First-principles data

Within WC, Co2Cu (I4/mcm) is found to have a calculated bandgap energy of 0.00 eV. anatase TiO2 (I41/amd, no. 141) (under uniaxial strain of +2.4% in the [001] direction) was studied in GGA-PBEsol, where its calculated bandgap energy equals 2.21 eV. Experiment gives unstrained TiO2 (anatase, I41/amd) a band gap of 3.2 eV (bulk value). rock-salt HfC (Fm-3m, no. 225) (20 GPa) was studied in r²SCAN, where its calculated bandgap energy equals 0.00 eV. Within GGA-PBEsol, ordered Mg0.25Zn0.75O (I-42m, no. 121) is found to have a calculated bandgap energy of 1.29 eV. When Mg0.25Zn0.75O (alloy, P63mc) is measured, the band gap is 3.83 eV (film, optical absorption).